DFT results

crystal	symmetry	case	measured	functional	remark	result
Cu2 Ga1 In1	P4/mmm	-	-	DFT-r2SCAN	doubtful	average band velocity magnitude at E_F 8.792 10⁵ m/s
Cd2 S1 Se3 Sn2	Pmm2	lattice parameters set to Pb2Sn2SSe3 values	-	MACE-MPA-0 (machine-learned potential)	-	lowest Γ-point phonon frequency excluding acoustic modes (imaginary reported as negative) -127.5 cm⁻¹
Mg1 O3 Sn1	C2/m	-	-	DFT-PBEsol	without LO-TO splitting	top zone-centre optical mode 679 cm⁻¹
In4SnO8	C2/m	-	-	r²SCAN+D3(BJ)	-	cell volume per atom 13.8 A^3/atom
SrPtNi	Imma	-	-	DFT-PBEsol	-	E_f -0.47 eV/atom
LaNbO4	I41/a	-	LaNbO4 (C2/c): volume = 13.95 Å³/atom (diffraction)	DFT-PBEsol	-	cell volume per atom 13.8 A^3/atom
Au3 Cu2 Sn1	C2/m	-	-	DFT-PBEsol	-	cell volume per atom 16.1 A^3/atom
MgCdGe2P3As	P1	+1.5% uniaxial strain along [010]	-	DFT-r2SCAN	-	maximum distance from As to its first-shell neighbors 2.653 Å; mean lateral strain ε_lat -0.523 %
Bi1 Li2 Rb4 Sb1	Amm2	+3% [001] uniaxial strain	-	DFT-r2SCAN	without LO-TO splitting	top zone-centre optical mode 415 cm⁻¹
At1 Bi1 S1	P21/m	+4.5% [100] uniaxial strain	-	BEEF-vdW	-	cell volume per atom 41.4 A^3/atom
cubic RbTaO3	-	lattice parameters set to KTaO3 values	-	DFT-HSE06	-	computed E_g 3.43 eV
LiScSn2O6	R3	+1.2% uniaxial strain along [0001]	-	r²SCAN+rVV10	-	strain energy E_s 0.998 meV per atom; uniaxial stress σ (positive in tension) 2.351 GPa
Co3 Ge1 Ni1 Si3	R3	-	-	N12	-	density of electronic states g(E) within roughly 0.2 eV on either side of the Fermi level 0.393 states/eV per atom
In2Al3P4As	Imm2	-	-	DFT (LDA)	-	hole effective mass m_h* harmonically averaged over directions 0.389 m_0
B3Al2N3P2	R3m	-	-	DFT-PBEsol	-	computed E_g 0.00 eV
ZrMo2O8	C2/m	+3.38% shear strain between [100] and [010]	-	rVV10	-	strain energy E_s 2.158 meV per atom; tangential stress 1.345 GPa